Calculated properties

Calculations on cyclohexaselenium (Se) (under an applied pressure of 6 GPa) with HSE06+D3 yield a lattice constant a of 10.75 Å, a unit-cell parameter c of 3.973 Å, a D$_{calc}$ of 5.936 g/cm^3, a mean NN distance of 2.349 Å, a shortest bond length from Se to its first coordination sphere of 2.349 Å and a d$_{max}$ from Se to its first coordination shell of 2.349 Å. As measured, Se (rhombohedral Se6 (cyclohexaselenium), R-3) at ambient pressure has a density of 4.71 g/cm³ (293 K, X-ray density, X-ray diffraction). As measured, Se (rhombohedral, R-3) at ambient pressure has a = 11.4 Å (X-ray diffraction).
Calculations on rhombohedral NiGaSb [No. 166] with DFT-r2SCAN yield a volume of 17.9 Å3/atom.
With DFT-r2SCAN, we obtain for tetragonal Ga$_4$AlN$_5$ [No. 119] (using the In$_4$AlN$_5$ cell parameters) a calculated energy band gap of 0.86 eV. In experiments on Al0.2Ga0.8N (alloy, P63mc), the band gap is 3.81 eV (film, photoluminescence peak).
With DFT-r2SCAN, we obtain for Pb3SnS4 [C2/m] (-1.5% biaxial strain in the (001) plane) a d$_{max}$ from Pb to its first coordination shell of 3.013 Å and a strain perpendicular to the (001) plane of 1.115 %.
With DFT-r2SCAN, we obtain for TiNbMg [Imm2] a volume of 18.5 Å3/atom.
Calculations on tetragonal Mg$_6$HgO$_7$ [No. 139] with DFT-HSE06 yield a calculated energy band gap of 0.00 eV.
Calculations on hexagonal SiGe$_5$ [No. 186] with DFT-r2SCAN yield a lowest optical-branch frequency at the BZ center (negative for an imaginary mode) of 42.88 1/cm, a directionally averaged lattice thermal conductivity κ$_L$ at 300 K of 44.25 W/m-K, a 300 K lattice thermal conductivity (LTC) transverse to the c axis of 51.06 W/m-K, a lattice contribution to the c-axis thermal conductivity at 300 K of 30.62 W/m-K and an isotropic average of the lattice thermal conductivity tensor at 300 K in the absence of isotopic disorder of 51.17 W/m-K.
With PBE0-1/3, we obtain for monoclinic Sb$_2$SO$_6$ [No. 15] (-2.25% (010) biaxial strain) a calculated direct band gap of 5.808 eV.